Simulation summary

compound; symmetry; case; theory; volume [Å³/atom]; experimental value
MgHgPb2P4; I-4, tetragonal; -; HSE06; 26.5; -
CsIrS2; R3m, rhombohedral; -; PBEsol; 21.8; -
Cu3BiTe4; I4/mmm, tetragonal; -; r2SCAN; 24.4; -
WMn2Pt; P4/mmm, tetragonal; -0.8% [110] uniaxial strain; PET-OMat-S (machine-learned potential); 13.5; -
Ta5Pt; Cmmm, orthorhombic; -; PET-OMAD-S (machine-learned potential); 17.1; -
YAlSi; I41md, tetragonal; -; r²SCAN+SOC; 20.3; YAlSi (Cmcm): volume 19.57 Å³/atom (diffraction)
Hf6N2O; P-31m; at 7.5 GPa; PBEsol; 14.4; -
PbGe3; C2/m, monoclinic; -; PBEsol; 27.0; -